DFT results

When hexagonal BaPd2Au3 in P6/mmm is calculated with DFT (r2SCAN), the atomic volume is 20.8 Å³/atom.

We ran DFT (r2SCAN) on cubic CeIr2 in Fd-3m and found that its atomic volume is 18.2 Å³/atom.

We ran DFT (r2SCAN) on cubic NbOsGe in F-43m and found that its atomic volume is 18.0 Å³/atom.

Experiment gives TaVO5 (Pnma) a volume of 16.19 Å³/atom (diffraction). When orthorhombic TaVO5 in Pnma is calculated with DFT (r2SCAN), the atomic volume is 16.4 Å³/atom.

Experimentally, Ge2ON2 (Cmc21) has a volume of 13.68 Å³/atom (diffraction). When orthorhombic Ge2ON2 in Cmc2_1 is calculated with r²SCAN+rVV10, the atomic volume is 13.6 Å³/atom.

When rhombohedral Mn3CoSi4 in R3 is calculated with DFT (r2SCAN), the atomic volume is 11.5 Å³/atom.

Experiment gives SrGa2O4 (P21/c) a volume of 14.42 Å³/atom (diffraction). We ran hybrid DFT (HSE06) on orthorhombic strontium gallate in Ama2 and found that its atomic volume is 14.8 Å³/atom.

We ran DFT (r2SCAN) on tetragonal LiY4Zn3 in I4/mmm and found that its atomic volume is 23.2 Å³/atom.